Calculated properties

MgMnSe2 [P-3m1, No. 164] | SCAN (remark: not the ground state) | theoretical band gap 1.17 eV
Li6S2HI [C2, No. 5], ε_biax = +3% in the (001) plane | HSE06@PBE | theoretical band gap 4.09 eV
H2ZrTeO6 [R-3, No. 148], under 4 GPa | HSE06@PBE | theoretical band gap 4.74 eV
tetragonal perovskite BaTiO3, [110]–[001] shear strain: +5.4% | GW (G0W0 from PBE) (remark: doubtful: the cells may differ in a second way, such as a distortion that only some of them made, so their differences needn't come from the stated change) | theoretical band gap 3.73 eV; vs measured: unstrained BaTiO3 (P4mm): band gap = 3.1 eV (bulk)
Hg2Cd2S3Se [P3m1], -1.5% biaxial strain in the (11-20) plane | B3PW91 | theoretical band gap 0.84 eV
WO3 [P4/nmm] | HSE06 | theoretical band gap 1.69 eV; vs measured: WO3 (monoclinic, P21/c): band gap = 2.8 eV
GaInBN3 [P3m1] | PBEsol0 | theoretical band gap 2.68 eV
InFeO3 [R-3, No. 148] | PBEsol | theoretical band gap 0.81 eV
GaInO3 [R32], +0.75% uniaxial strain along [0001] | HSE06@PBE | theoretical band gap 3.20 eV; vs measured: unstrained GaInO3 (β-Ga2O3 type, C2/m): band gap = 3.3 eV (approximate)
ordered CdGa0.5In1.5O4 [R-3m, No. 166], lattice parameters set to Zn2GaIn3O8 values | HSE06@PBE | theoretical band gap 2.88 eV
La2YAlO6 [P3m1] | PBE0 | theoretical band gap 4.92 eV
Ga2AlN3 [P3m1, No. 156], ε_biax = +0.75% in the (0001) plane | HSE06@PBE | theoretical band gap 3.64 eV; vs measured: Ga2AlN3 (alloy, P63mc): band gap = 4.09 eV (film, photoluminescence peak)
Pb3SnNb2O9 [P-3m1, No. 164] | PBEsol | theoretical band gap 1.24 eV
LaAlO3 [I4/mcm, No. 140], [110]–[001] shear strain: +1.5% | r²SCAN | theoretical band gap 4.22 eV; vs measured: unstrained LaAlO3 (R-3c): band gap = 5.6 eV (single crystal, optical measurement)
TaMoSe3S [P3m1] | PBE+D3(BJ) | theoretical band gap 0.00 eV
AlPO4 [I-4, No. 82], +2% equibiaxial strain in (001), other strain components zero | HSE06@PBE | theoretical band gap 7.53 eV; vs measured: unstrained AlPO4 (phase not stated): optical gap = 8.1 eV
ordered Ba0.5Sr0.5ZrO3 [P4/mmm, No. 123] | revPBE | theoretical band gap 3.24 eV
Ba2TiRuO6 [C2/m, No. 12] | revTPSS | theoretical band gap 0.00 eV
ordered Sn0.25Ge0.75Se0.75Te0.25 [Pm, No. 6] | HSE06@PBE | theoretical band gap 0.73 eV
Mg3Hg3S5Se [P3m1, No. 156] | HSE06@PBE | theoretical band gap 0.96 eV
Mn3Co [P4/mmm] | PBEsol (remark: doubtful) | theoretical band gap 0.00 eV
NaCuS [P4/nmm], +3% biaxial strain in the (001) plane, other dimensions held | r²SCAN | theoretical band gap 0.66 eV
YNbO4 [P-4m2] | GW (G0W0 from PBE) | theoretical band gap 2.78 eV; vs measured: YNbO4 (C2/c): band gap = 4.1 eV (powder, absorption edge and luminescence excitation)
β-cristobalite SiO2 [I-42d, No. 122], under 7.5 GPa | GW (G0W0 from PBE) | theoretical band gap 9.28 eV; vs measured: SiO2 (amorphous, fused silica) at ambient pressure: band gap = 9.0 eV (298 K)